Calculated properties

At the DFT-LDA level, Ir1 O4 Rb4 in I4/m, no. 87 (remark: not the ground state; doubtful: the gap is so narrow that the bands may be crossed or inverted) shows a calculated band gap of 0.12 eV.
According to rMS-RPBEl, La1 O2 in P1̄, no. 2 has a calculated band gap of 0.00 eV.
At the HSE06 hybrid DFT level, the cadmium oxide (0001) surface in P6₃/mmc, no. 194 (4.7 Å thick film) shows a calculated band gap of 1.84 eV. In experiments on bulk CdO (phase not stated), the band gap is 0.84 eV (100 K, indirect, thermoreflectance).
At the TM level, the Hf3 Sb1 (1 1 0) surface in I4̄, no. 82 (15.7 Å thick film) shows a calculated band gap of 0.00 eV.
According to HSE06 hybrid DFT, the Co2 Ni4 Zr1 (1 0 1) surface in I4/mmm, no. 139 (11.0 Å thick film) has a calculated band gap of 0.00 eV.
According to HSE06 hybrid DFT, the As2 Cu2 Sr1 (1 0 0) surface in P4/nmm, no. 129 (8.5 Å thick film) has a calculated band gap of 0.00 eV. As measured, bulk As2 Cu2 Sr1 (I4/mmm) has a band gap of 0 eV (metallic, no gap).
At the r2SCAN meta-GGA level, the Al2 Nb1 Pt3 (1 0 1) surface in P4/mmm, no. 123 (5.5 Å thick film) shows a calculated band gap of 0.00 eV.
According to DFT-LDA, the (11-20) surface of SrAuAs in P63/mmc (6.7 Å film) has a calculated band gap of 0.00 eV.